Calculated properties

Q: What does MGGAC give for the (101) surface of Ti2Ta2NbRu5 (space group P4/mmm) (12.0 Å film)?
A: The vacuum work function is 3.81 eV.

Task: estimate the BEEF-vdW result for the (101) surface of Ti5GeSb2 (space group I4/mcm) (11.5 Å film).
Answer: vacuum work function 4.05 eV

Q: What does DFT-PBEsol give for the PdCoO2 delafossite (11-20) surface (8.4 Å film)?
A: The vacuum work function is 4.57 eV.
In experiments on PdCoO2 (R-3m), the work function is 7.8 eV (single crystal, (0001) face, scanning tunnelling microscopy).

Q: What does DFT (LDA) give for the Ti3SnC (100) surface (space group P4/mbm) (11.8 Å film)?
A: The vacuum work function is 3.20 eV.

Q: What does MS-PBEl give for the Sr2CaAu (100) surface (space group Pnma) (11.9 Å film)?
A: The vacuum work function is 2.53 eV.

Task: estimate the DFT-r2SCAN result for the TiNbGe (100) surface (space group I4/mmm) (11.2 Å film).
Answer: vacuum work function 3.97 eV

Q: What does DFT (LDA) give for a thin film exposing the (110) face of Ba2Pt3 (about 7 Å thick, with Ag for the outermost Pt)?
A: The vacuum work function is 3.15 eV.

Q: What does DFT-r2SCAN give for the Cr2WMoN4 (11-20) surface (space group P-6m2) (5.6 Å film) (remark: doubtful: the cells may be in different spin or electronic states, so their differences needn't come from the stated change)?
A: The vacuum work function is 4.33 eV.

Task: estimate the DFT-r2SCAN result for the Mn2Fe3Pd3Ni2 (110) surface (space group P4mm) (5.7 Å film) (remark: not the ground state).
Answer: vacuum work function 4.44 eV

Q: What does DFT-HSE06 give for the ZrAg4 (001) surface (space group Immm) (14.5 Å film)?
A: The vacuum work function is 3.39 eV.

Task: estimate the WC result for the SrGeF (11-20) surface (space group R-3m) (6.1 Å film) (remark: doubtful).
Answer: vacuum work function 2.63 eV

Task: estimate the HISS+SOC result for the TaAgS2 (10-10) surface (space group P6_3/mmc) (8.5 Å film) (remark: doubtful).
Answer: vacuum work function 4.37 eV

Task: estimate the optB88-vdW result for a two-dimensional (2D) nanosheet of LaTe2S (space group Cmcm) (2 layers) (remark: doubtful).
Answer: vacuum work function 5.23 eV

Q: What does HISS give for the Ti4RhAg (110) surface (space group P4/mmm) (8.5 Å film)?
A: The vacuum work function is 4.08 eV.

Task: estimate the v2-sregTM result for the (100) surface of Au2Ag3Zn6 (space group C2/m) (12.5 Å film) (remark: doubtful).
Answer: vacuum work function 4.42 eV

Q: What does DFT-PBEsol give for the Hf2InN (11-20) surface (space group R3m) (9.6 Å film)?
A: The vacuum work function is 3.48 eV.

Task: estimate the WC result for the La4PdZn (101) surface (space group P4/mcc) (4.7 Å film).
Answer: vacuum work function 2.08 eV

Q: What does DFT-r2SCAN give for a thin film exposing the (10-10) face of Sc2Co3Al (about 9 Å thick (on the ordered crystal's own axes), with Fe for the outermost Co) (remark: doubtful)?
A: The vacuum work function is 3.58 eV.

Q: What does DFT-r2SCAN give for the (10-10) surface of V3Mo2Cr4 (space group P-3m1) (7.2 Å film)?
A: The vacuum work function is 4.04 eV.

Task: estimate the DFT-PBEsol result for the TiGaAl (001) surface (space group I4_1/amd) (6.0 Å film).
Answer: vacuum work function 4.33 eV

Task: estimate the DFT-HSE06 result for the HfTaNb2C4 (11-20) surface (space group R3m) (7.9 Å film).
Answer: vacuum work function 3.65 eV

Q: What does HSE12s give for the Nb3WCN3 (11-20) surface (space group P3m1) (7.3 Å film)?
A: The vacuum work function is 4.28 eV.

Task: estimate the DFT (LDA) result for the ZrPtGe (001) surface (space group Pnma) (11.5 Å film).
Answer: vacuum work function 4.27 eV

Q: What does DFT-r2SCAN give for the (11-20) surface of Co4PdNi (space group P3m1) (6.3 Å film)?
A: The vacuum work function is 4.49 eV.

Q: What does DFT-PBEsol give for the (010) surface of Ba2In2Bi2P (space group C2/m) (8.6 Å film)?
A: The vacuum work function is 3.89 eV.

Q: What does DFT (LDA) give for the V4GaGeC2 (11-20) surface (space group P-6m2) (7.3 Å film)?
A: The vacuum work function is 4.24 eV.

Q: What does r2SCAN+rVV10 give for the (100) surface of Co2WSi2 (space group I4/mmm) (3.5 Å film)?
A: The vacuum work function is 4.78 eV.

Task: estimate the DFT-PBEsol result for the (110) surface of Zr3Ti2Zn (space group P4/mmm) (4.3 Å film).
Answer: vacuum work function 3.88 eV

Q: What does DFT-r2SCAN give for a sheet of CoO2 (space group R-3m) (4 layers)?
A: The vacuum work function is 8.02 eV.

Task: estimate the DFT-PBEsol result for the Sr2CaAg3 (10-10) surface (space group P-3m1) (9.3 Å film).
Answer: vacuum work function 2.78 eV

Task: estimate the DFT-PBEsol result for a thin film exposing the (110) face of NbRh2Al3 (about 8 Å thick (on the ordered crystal's own axes), with Ag for the outermost Al).
Answer: vacuum work function 4.76 eV

Task: estimate the BEEF-vdW result for the Co8Cu (001) surface (space group I4/mmm) (7.0 Å film).
Answer: vacuum work function 4.74 eV